Calculated properties

BaTa2O6 (space group Pbam, #55)
functional: DFT-HSE06
remark: doubtful: two programs disagree under PBEsol; without LO-TO splitting
highest zone-center phonon frequency: 854 cm-1

In3Al2SbTe6 (space group C2/m)
functional: DFT-r2SCAN
remark: without LO-TO splitting
highest zone-center phonon frequency: 226 cm-1

delafossite CuAlO2 (space group R-3m), +1.6% uniaxial strain along [11-20]
functional: r²SCAN+D4
remark: without LO-TO splitting
highest zone-center phonon frequency: 776 cm-1
expt.: unstrained CuAlO2 (delafossite, R-3m): highest zone-centre phonon = 767 cm⁻¹ (powder, Raman spectroscopy)

HgF (space group I4/mmm)
functional: DFT (LDA)
remark: doubtful: it relaxed to a cell whose proportions differ from the given one's by over 8%; without LO-TO splitting
highest zone-center phonon frequency: 331 cm-1

BeZnTe2 (space group Pmc21)
functional: PET-OMat-S+D3(BJ) (machine-learned potential)
remark: without LO-TO splitting
highest zone-center phonon frequency: 486 cm-1

GaBPSb (space group I2_12_12_1, #24)
functional: DFT-HSE06
remark: without LO-TO splitting
highest zone-center phonon frequency: 638 cm-1

TiNbAl (space group P6_3/mmc, #194), shear strain of +3.6% between the [11-20] and [1-100] directions
functional: DFT-HSE06
remark: without LO-TO splitting
highest zone-center phonon frequency: 367 cm-1

CaIn2PbBr6 (space group R3)
functional: DFT-PBEsol
remark: without LO-TO splitting
highest zone-center phonon frequency: 179 cm-1

Sr6Cu2AuBi3 (space group Immm, #71)
functional: DFT-HSE06
remark: without LO-TO splitting
highest zone-center phonon frequency: 127 cm-1

LaIBr2 (space group Cmc2_1, #36)
functional: CHGNet 0.3.0+D3(BJ) (machine-learned potential)
remark: doubtful: it relaxed to a cell whose proportions differ from the given one's by over 8%; without LO-TO splitting
highest zone-center phonon frequency: 118 cm-1

Cd3MgS2Te2 (space group P3m1, #156), at 6 GPa
functional: DFT-HSE06
remark: without LO-TO splitting
highest zone-center phonon frequency: 412 cm-1

SrTe (space group P6_3/mmc, #194), at 3 GPa
functional: optB88-vdW
remark: without LO-TO splitting
highest zone-center phonon frequency: 181 cm-1

TiAl3-type TaPd3, +2.4% [100] uniaxial strain
functional: DFT-r2SCAN
remark: without LO-TO splitting
highest zone-center phonon frequency: 210 cm-1

ZnSe (space group P4_2/mnm, #136)
functional: DFT-PBEsol
remark: without LO-TO splitting
highest zone-center phonon frequency: 233 cm-1
expt.: ZnSe (zinc blende, F-43m): highest zone-centre phonon = 205 cm⁻¹ (powder, 300 K, Raman scattering)

BaSb2O6 (space group P4/mmm), -2% biaxial strain in the (001) plane
functional: DFT-PBEsol
remark: without LO-TO splitting
highest zone-center phonon frequency: 880 cm-1

Sr2Mg2Ag2Si3Ge (space group C2, #5)
functional: DFT-PBEsol
remark: without LO-TO splitting
highest zone-center phonon frequency: 409 cm-1